Benchmark for Ti2InC (P63/mmc)

Density
- calculated, PBE: 6.073 g/cm³
- calculated, r2SCAN: 6.15 g/cm³
- calculated, PBEsol: 6.298 g/cm³
- calculated, r²SCAN+rVV10: 6.21 g/cm³
- measured: 6.19 g/cm³ (X-ray diffraction)

Resistivity at 300 K
- calculated, PBEsol: 11.54 μΩ cm
- calculated, phonons alone in r²SCAN, at 300 K: 11.78 μΩ cm
- calculated, r2SCAN: 11.87 μΩ cm
- measured: 20 μΩ cm (polycrystal, 295 K)

Superconducting temperature
- calculated, isotropic Eliashberg theory in PBEsol: 0 K
- calculated, r2SCAN: 0 K
- calculated, isotropic Eliashberg theory in r²SCAN: 0 K
- calculated, anisotropic Eliashberg theory in PBEsol: 0 K
- calculated, anisotropic Eliashberg theory in r²SCAN: 0 K
- measured: 3.1 K

Band gap
- calculated, LDA (VWN): 0.00 eV
- calculated, TPSS: 0.00 eV
- calculated, rev-vdW-DF2: 0.00 eV
- calculated, PBE: 0.00 eV
- calculated, SCAN: 0.00 eV
- calculated, r²SCAN+SOC: 0.00 eV
- calculated, PBEsol+DMFT: 0.00 eV
- calculated, LDA: 0.00 eV
- calculated, WC: 0.00 eV
- calculated, HSE06: 0.00 eV
- calculated, PBEsol: 0.00 eV
- calculated, r2SCAN: 0.00 eV
- calculated, rMS-RPBEl: 0.00 eV
- calculated, PBE+SOC: 0.00 eV
- measured: 0 eV (a metal, no gap)

Lattice constant a
- calculated, HSEsol: 3.092 Å
- calculated, PBE0: 3.114 Å
- calculated, optB86b-vdW: 3.126 Å
- calculated, B3LYP: 3.153 Å
- calculated, r²SCANh: 3.122 Å
- calculated, HSE06+D3: 3.069 Å
- calculated, HSE06: 3.115 Å
- calculated, PBE: 3.145 Å
- calculated, RPBE: 3.167 Å
- calculated, revPBE+D3: 3.09 Å
- calculated, r2SCAN: 3.131 Å
- calculated, LDA: 3.081 Å
- calculated, PBEsol: 3.108 Å
- calculated, BLYP: 3.191 Å
- measured: 3.13 Å (MAX phase)
- measured: 3.134 Å (polycrystal, X-ray diffraction)
- measured: 3.133 Å (211 MAX phase, hexagonal, powder, 300 K, synchrotron XRD)

Bulk modulus
- calculated, the RPA on the bulk modulus (on r²SCAN's orbitals): 134 GPa
- calculated, optB86b-vdW: 136 GPa
- calculated, revPBE+D3: 146 GPa
- calculated, revTPSS: 140 GPa
- calculated, PBE: 127 GPa
- calculated, r2SCAN: 138 GPa
- calculated, HSE06: 144 GPa
- calculated, LDA: 149 GPa
- calculated, r²SCANh: 144 GPa
- calculated, PBEsol, Reuss's bound at 300 K, on the crystal relaxed again in that: 133 GPa
- calculated, PET-OMat, Reuss's bound at 300 K, on a structure that the potential relaxed and DFT didn't: 119 GPa
- calculated, BEEF-vdW: 125 GPa
- calculated, r²SCAN0: 152 GPa
- calculated, PBEsol: 140 GPa
- measured: 148 GPa (MAX phase)

Lattice constant c
- calculated, BLYP: 14.35 Å
- calculated, MS2: 14.07 Å
- calculated, rev-vdW-DF2: 14.08 Å
- calculated, HSE06: 14.12 Å
- calculated, r²SCANh: 14.12 Å
- calculated, r²SCAN0: 14.07 Å
- calculated, LDA: 13.88 Å
- calculated, r2SCAN: 14.14 Å
- calculated, PBE: 14.21 Å
- calculated, RPBE: 14.35 Å
- calculated, PBE0: 14.12 Å
- calculated, vdW-DF-cx: 14.03 Å
- calculated, PBEsol: 14.03 Å
- calculated, AM05: 14.04 Å
- measured: 14.077 Å (polycrystal, X-ray diffraction)
- measured: 14.06 Å (MAX phase)